DFT (PBE) gives Lu$_2$CoRu$_5$B$_4$ (#65) (remark: doubtful: it includes the strain energy of another functional's geometry) a LuCo$_3$B$_2$–LuRu$_3$B$_2$ mixing energy (P6/mmm endmembers as reference) of 12.21 meV per atom.
DFT (PBE) predicts that Sc substituting for Zr (next to 3 C and 3 N) in Zr$_4$CN$_3$ (#166) (substituted fraction x = 1/16) has an a-axis lattice constant of 3.271 Å, a lattice parameter c of 32.06 Å, an avg. dopant–NN distance (6 neighbors) of 2.325 Å and a relative change in volume per atom of -0.274 %.
DFT-LDA predicts that KNaPb7 (P3m1) has a mean atomic volume of 32.5 Å³/atom.
MACE-MPA-0 (machine-learned potential) predicts that a neutral O vacancy (next to 2 Al) in InGa$_2$AlO$_6$ (#8) (30-atom cell, chemical potentials of the pure elements) has a formation energy E$_f$ of 5.90 eV.
PW91 predicts that the (10-10) surface of Al2GaB3N3P3 (P31m) (9.6 Å film) (remark: doubtful: it includes the strain energy of another functional's geometry) has a γ$_{surf}$ of 1.24 J m-2.
DFT (PBE) predicts that YTaGa$_6$(100) surface (#107) (6.0 Å slab) has a work function φ of 4.14 eV.
DFT (PBEsol) predicts that the (100) face of HfZrO$_4$ (hafnium zirconate) (#4) (10.1 Å slab) has a γ$_{surf}$ of 1.88 J m-2.
DFT (PBEsol) gives Rh2NdSi2 (I4/mmm, tetragonal) an a-axis lattice constant of 4.058 Å, a lattice parameter c of 10.09 Å, a calculated density of 8.125 g/cm³, a mean NN distance of 2.539 Å and a shortest interatomic distance of 2.391 Å. In the lab, it shows a = 4.069, c = 10.11 Å (diffraction).